Formula & Space group & System & Theory & Remark & Result & lab value \\
\hline
CuAlO2 (copper aluminum oxide) & R3m & - & PBEsol & doubtful: the cell is unstable against strain in DFT & stiffness matrix element C11 130.0 GPa; stiffness matrix element C12 131.8 GPa; stiffness matrix element C13 85.16 GPa; stiffness matrix element C33 146.8 GPa; stiffness matrix element C44 -40.94 GPa & - \\
cuprite cuprous oxide & - & - & optB88-vdW & - & stiffness matrix element C11 105.7 GPa; stiffness matrix element C12 105.7 GPa; stiffness matrix element C44 -5.12 GPa & C11 = 121 GPa, C12 = 100.3 GPa (pulse-echo), C44 = 10.9 GPa (4 K, ultrasonic pulse echo) \\
NaIF2 & R-3m & - & SevenNet-0 (machine-learned potential) & - & stiffness matrix element C11 11.02 GPa; stiffness matrix element C12 16.84 GPa; stiffness matrix element C13 21.10 GPa; stiffness matrix element C33 151.9 GPa; stiffness matrix element C44 -0.27 GPa & - \\
Pd5InSn & R3m & - & PET-MAD-S 1.6 (machine-learned potential) & - & stiffness matrix element C11 137.1 GPa; stiffness matrix element C12 164.8 GPa; stiffness matrix element C13 89.91 GPa; stiffness matrix element C33 154.1 GPa; stiffness matrix element C44 -11.09 GPa & - \\
NaAgFBr & R3m & - & PET-MAD-S 1.6 (machine-learned potential) & - & stiffness matrix element C11 40.07 GPa; stiffness matrix element C12 40.99 GPa; stiffness matrix element C13 27.74 GPa; stiffness matrix element C33 44.60 GPa; stiffness matrix element C44 -2.30 GPa & - \\
BiTlTe2 & I4/mcm & - & PBEsol & doubtful: the cell is unstable against strain in DFT & stiffness matrix element C11 38.04 GPa; stiffness matrix element C12 12.91 GPa; stiffness matrix element C13 16.23 GPa; stiffness matrix element C33 52.84 GPa; stiffness matrix element C44 -16.05 GPa & - \\
Al3N2Sb & P3m1 & - & PET-MAD-S 1.6 (machine-learned potential) & doubtful: the cell is unstable against strain in DFT & stiffness matrix element C11 223.1 GPa; stiffness matrix element C12 93.00 GPa; stiffness matrix element C13 7.07 GPa; stiffness matrix element C33 157.1 GPa; stiffness matrix element C44 -6.42 GPa & - \\
MgSnO3 (magnesium metastannate) & R3m & - & PBE & doubtful: the cell is unstable against strain in DFT & stiffness matrix element C11 187.6 GPa; stiffness matrix element C12 90.86 GPa; stiffness matrix element C13 53.96 GPa; stiffness matrix element C33 176.7 GPa; stiffness matrix element C44 -67.02 GPa & - \\
RuNiSi & F-43m & - & PBEsol & - & stiffness matrix element C11 225.5 GPa; stiffness matrix element C12 207.1 GPa; stiffness matrix element C44 -3.32 GPa & - \\
K (potassium) & Im-3m & - & PET-OMAD-S (machine-learned potential) & - & stiffness matrix element C11 1.26 GPa; stiffness matrix element C12 6.15 GPa; stiffness matrix element C44 3.11 GPa & C11 = 3.7 GPa (300 K), C12 = 3.14 GPa (A2, single crystal, 298 K, adiabatic), C44 = 1.88 GPa (cubic, single crystal, 295 K) \\
Ga2AlNP2 & P3m1 & fixed In2AlNP2 cell & PBEsol & - & stiffness matrix element C11 56.96 GPa; stiffness matrix element C12 58.41 GPa; stiffness matrix element C13 7.80 GPa; stiffness matrix element C33 123.3 GPa; stiffness matrix element C44 31.29 GPa & - \\
Pt2AuSn & Fm-3m & - & SevenNet-l3i5 (machine-learned potential) & - & stiffness matrix element C11 156.6 GPa; stiffness matrix element C12 184.1 GPa; stiffness matrix element C44 37.36 GPa & - \\
Mg2Mn2SeTe3 & P3m1 & - & SevenNet-l3i5 (machine-learned potential) & not the ground state & stiffness matrix element C11 42.46 GPa; stiffness matrix element C12 62.57 GPa; stiffness matrix element C13 29.65 GPa; stiffness matrix element C33 73.31 GPa; stiffness matrix element C44 -2.41 GPa & - \\
BaCd2Sb2 & P-3m1 & fixed BaCd2As2 cell & PET-OMAD-S (machine-learned potential) & - & stiffness matrix element C11 113.1 GPa; stiffness matrix element C12 71.18 GPa; stiffness matrix element C13 70.18 GPa; stiffness matrix element C33 87.95 GPa; stiffness matrix element C44 -3.53 GPa & - \\
SrZrPd2P2 & R3m & - & PET-OMat-S (machine-learned potential) & - & stiffness matrix element C11 137.9 GPa; stiffness matrix element C12 61.99 GPa; stiffness matrix element C13 58.23 GPa; stiffness matrix element C33 95.56 GPa; stiffness matrix element C44 -3.96 GPa & - \\
Mg2CdPb & F-43m & - & PET-OMat-S (machine-learned potential) & - & stiffness matrix element C11 37.30 GPa; stiffness matrix element C12 43.75 GPa; stiffness matrix element C44 11.74 GPa & - \\